Computed values

At the PBE level, cubic nickelous oxide (space group Fm-3m) (remark: not the ground state; doubtful) shows a net magnetic moment μ of 0.88 μB/atom. According to GFN1-xTB (tight binding), monoclinic Si2CGe (space group Cm) (+2% biaxial strain in the (10-10) plane, indexed on the ordered cell) has a density of states within about 0.4 eV of the Fermi energy of 0.110 states/eV per atom. According to r²SCAN+SOC, monoclinic PbSn2SiGe4 (space group Pm) (remark: doubtful: it includes the strain energy of another functional's geometry) has a formation enthalpy of 0.15 eV per atom. At the SevenNet-l3i5 (machine-learned potential) level, a (0001) slab of hexagonal intermetallic Mn3Sn (space group P63/mmc) (6.4 Å thick film) shows a surface energy σ of 1.15 J/m^2. At the PET-MAD-S 1.6 (machine-learned potential) level, a (0001) slab of rhombohedral indium metal (space group R-3m) (9.8 Å thick film) shows a surface energy σ of 0.32 J/m^2. Experiment gives In (I4/mmm) a mean surface energy of 0.674 J/m² (high temperature, near melting point). According to HSE06, In3AlAsP2Sb (space group Ima2) has a calculated band-gap energy of 0.89 eV. At the LAK level, a (11-20) slab of rhombohedral scandium thallium selenide ScTlSe2 (space group R-3m) (7.8 Å thick film) shows an ionization potential of 5.02 eV. At the PBE level, a sheet of Hf6Se10TeS shows an ionization potential of 5.47 eV. According to WC, a two-dimensional structure of 3R-molybdenum(IV) selenide (space group R3m) (number of layers: 3) (remark: doubtful) has a conduction band minimum below the vacuum level of 3.98 eV. At the PBE level, a (10-10) film of Al6C3SeS2 (about 10 Å thick ({11-20} on the underlying hexagonal axes), with Sc for the outermost Al) shows an ionization potential of 3.35 eV. According to HSE06@PBE, a (100) slab of tetragonal hafnium(IV) oxide (space group P42/nmc) (3.5 Å thick film) has a calculated band-gap energy of 5.71 eV. As measured, bulk HfO2 (phase not stated) has a band gap of 5.5 eV (approximate). According to LDA, a two-dimensional structure of 6H-cadmium diiodide (space group P-3m1) (number of layers: 2) has a cleaving energy of 0.13 J/m^2. At the r2SCAN level, monoclinic Si2GeO6 (space group C2) shows a lattice parameter a of 8.649 Å, a length of lattice vector b of 4.903 Å, a unit-cell edge length c of 5.495 Å, a mass density of 3.204 g/cm³, a mean NN distance of 1.631 Å and a β angle of the conventional unit cell of 90.57 degrees. According to PBE, a thin (110)-oriented layer of intermetallic NaBi (approx. thickness: 7 Å, orientation: {100} (parent cubic basis), substitution: Li for outermost Na) (remark: doubtful) has a density of states within about 0.2 eV of the Fermi energy of 0.923 states/eV per atom. According to rVV10, α-stannous sulfide (space group Pnma) has a volume per atom of 25.9 Å³/atom. Measurements on it find a volume of 24.31 Å³/atom (diffraction). At the PBE level, a two-dimensional structure of Bi3SbTe6 shows a lattice parameter a of 4.396 Å, a length of lattice vector b of 7.626 Å, a mean NN distance of 3.083 Å, a thickness t measured between outermost atomic centres of 7.555 Å and an average bond length from Bi to its 6 closest atoms of 3.179 Å. According to MACE-MPA-0 (machine-learned potential), the (100) surface of HfTiO4 (space group P-421m) (4.7 Å film) has a surface energy σ of 0.79 J/m^2. According to PBE, a (11-20) slab of trigonal AlGaPSb (space group P3m1) (4.1 Å thick film) (remark: doubtful: it includes the strain energy of another functional's geometry) has a surface energy σ of 0.41 J/m^2. At the optB86b-vdW level, triclinic ZnLiPTe3Se (space group P1) (remark: doubtful: it includes the strain energy of another functional's geometry) shows a mixing energy relative to LiZnPTe4 and LiZnPSe4 in the I-4 structure of 3.277 meV per atom. According to LDA, Cd2PbHg3S3Se3 (space group P31m) has a mixing energy relative to CdHgSSe and PbHgSSe in the P3m1 structure of -7.562 meV per atom. According to LDA, a sheet of HfZrSe4 (space group C2/m) (3 layers) has an ionization potential of 5.68 eV. According to PBE, wurtzite zinc monoselenide has a formation enthalpy of -0.71 eV per atom. In experiments on ZnSe (F-43m), the formation enthalpy is -160 kJ/mol (298 K, thermochemical tables). According to LDA, a (010) slab of monoclinic copper indium aluminum oxide Cu2InAlO4 (space group C2/m) (4.5 Å thick film) has a conduction band minimum below the vacuum level of 4.48 eV. At the PBE+D3(BJ) level, a V_Te[0] center in cubic indium(II) telluride (space group Fm-3m) (periodic cell with 32 atoms) shows a density of states within about 0.4 eV of the Fermi energy of 0.391 states/eV per atom. At the HSE06 level, trigonal MoWSTe3 (space group P3m1) shows a calculated widest DOS gap near the Fermi level EF of 0.669 eV and a calculated energy separation between the highest filled and lowest empty states of 0.669 eV. According to r2SCAN, Sn substituting for In in tetragonal TlInSe2 (space group I4/mcm) (1 in 8) has a calculated widest DOS gap near the Fermi level EF of 0.669 eV and a calculated energy separation between the highest filled and lowest empty states of 0.000 eV. In experiments on undoped TlInSe2 (I4/mcm), the band gap is 1.1 eV. At the r2SCAN level, a V_Hg[0] center in hexagonal intermetallic LiHg3 (space group P63/mmc) (periodic cell with 24 atoms) shows a mean radial shift ⟨Δr⟩ of the defect's first neighbours (negative if inward) of -0.096 Å and a maximum displacement of a host atom from its unrelaxed position of 0.293 Å. According to PBE, a Fe_Bi[0] center in alpha-bismuth iron oxide (relative to the pure elements, supercell of 30 atoms) has a formation enthalpy of 1.16 eV. According to PET-OMAD-S (machine-learned potential), orthorhombic tungsten molybdenum silicide WMo2Si6 (space group C222) (remark: without LO-TO splitting) has a highest optical phonon frequency at Γ of 409 1/cm. According to HSEsol, gamma-caesium lead triiodide (space group Pnma) has a calculated band-gap energy of 3.17 eV. According to PBE, the (100) surface of PtNiAl2 (space group Pmn21) (4.1 Å film) has an electron work function of 4.69 eV. At the BLYP level, tetragonal intermetallic TiAuCu2 (space group P4/mmm) shows a net magnetic moment μ of 0.13 μB/atom.